Computed values

monoclinic Cu2Ag3PdSn2 in Pm; DFT-HSE06; calculated band gap 0.0 eV
Zr2VS4Te2 in Cm, sheet, 1 layer; HSE06+D3(BJ); calculated band gap 0.0 eV
tetragonal Pb3CdSSe3 in P4mm; DFT-HSE06; calculated band gap 0.4 eV
orthorhombic InAlAsSb (100) surface in Pmmn, slab thickness = 12.5 Å; DFT-HSE06; calculated band gap 0.0 eV
tetragonal MnCoGa (100) surface in I4mm, slab thickness = 5.9 Å; DFT-PBEsol; calculated band gap 0.0 eV
monoclinic Rh2In9 (001) surface in P21/c, slab thickness = 9.7 Å; DFT-HSE06; calculated band gap 0.0 eV
VMo in Fd-3m, (110) surface, 8.6 Å film; DFT-PBEsol; calculated band gap 0.0 eV
Co3Pt2Ni4 in C2/m; DFT-HSE06; calculated band gap 0.0 eV
AgInTiS3, (010) surface slab, approximately 8 Å thick, indexed in the unit cell of the ordered structure; DFT-HSE06; calculated band gap 0.0 eV
monoclinic Ti8CoIr7Rh8 in P2; DFT-HSE06; calculated band gap 0.0 eV
tetragonal Al2MoO6 (100) surface in P42/mnm, slab thickness = 9.0 Å; HSE12s; calculated band gap 2.1 eV
orthorhombic K4Li2AlGaP4 in I222; HSEsol; calculated band gap 2.4 eV
trigonal Tl3ClBr2 in P-3m1; DFT-HSE06; calculated band gap 3.1 eV
tetragonal Rb2TeCl6 in I4/m; DFT-PBEsol; calculated band gap 2.5 eV [experiment: Rb2TeCl6 (Fm-3m): optical gap 2.38 eV (300 K, diffuse reflectance)]
orthorhombic ScInMnSe3 (110) surface in Cmcm, slab thickness = 7.4 Å; DFT-PBEsol (remark: not the ground state); calculated band gap 0.0 eV
rhombohedral ordered InP0.25As0.75 (11-20) surface in R-3m, slab thickness = 5.9 Å; DFT-HSE06; calculated band gap 0.0 eV
trigonal Ra2SrCd6As6 in P-31m; SCAN0; calculated band gap 1.6 eV
rhombohedral KAsF6 (11-20) surface in R-3m, slab thickness = 3.7 Å; DFT-r2SCAN; calculated band gap 7.0 eV
VAlF5 in Immm, (001) surface, 3.8 Å film; HSEsol; calculated band gap 3.3 eV
MgZn2HgSeTe3 in Pm; DFT-HSE06; calculated band gap 1.6 eV
rhombohedral Y4Pd2Ag (10-11) surface in R-3m, slab thickness = 12.6 Å; BEEF-vdW; calculated band gap 0.0 eV
rhombohedral ScIn3GaN5 in R3m; HISS; calculated band gap 2.1 eV
LaAgSeTe in R-3m, (11-20) surface, 11.8 Å film; HISS; calculated band gap 2.5 eV
triclinic ordered Sn1.5Ge1.5Cl8 in P1; DD-RSH-CAM+SOC; calculated band gap 3.3 eV